niobium disilicide in P6₄22 (on the lattice of CrSi2) was studied in DFT (PBEsol), where its average distance from each atom to its closest neighbor equals 2.444 Å and its mean Nb-site bond distance (CN = 10) equals 2.498 Å.

Within PET-OMAD-S (machine-learned potential), BeHfSi in P6₃/mmc is found to have an incompressibility of 144 GPa.

Within rev-vdW-DF2, boron nitride in P-6m2 (+3% biaxial strain in the (0001) plane, other dimensions held) is found to have an average distance from each atom to its closest neighbor of 1.494 Å, a distance from boron to the closest atom in its first coordination shell of 1.494 Å and a maximum first-shell bond length around boron of 1.494 Å.

Within DFT (PBEsol), thallium bismuth sulfide in R-3m is found to have a lattice parameter a of 4.085 Å, a lattice constant c of 21.71 Å, a theoretical density of 7.583 g cm⁻³, an average distance from each atom to its closest neighbor of 2.904 Å, a distance from bismuth to the closest atom in its first coordination shell of 2.830 Å and a maximum first-shell bond length around bismuth of 2.830 Å. Experimentally, it has a = 4.1, c = 21.9 Å (x-ray diffraction).

Within hybrid DFT (HSE06), sodium yttrium sulfide in R-3m (on the lattice of NaInS2) is found to have a theoretical VBM–CBM gap of 2.88 eV. Experiment gives NaYS2 (R-3m) a band gap of 4.01 eV (doped, band edge in photoluminescence excitation).

Within DFT (r2SCAN), RhRu in P4/mmm (remark: doubtful) is found to have a mixing energy relative to Rh and Ru in the Fm-3m structure of -2.309 meV atom⁻¹.

ditantalum silicide in I4/mcm was studied in DFT (r2SCAN), where its N(E) within ~0.2 eV of E_F equals 0.506 states/eV per atom.

Within MACE-MPA-0 (machine-learned potential), dibarium nitride in R-3m is found to have a formation energy from the elements of -0.43 eV/atom.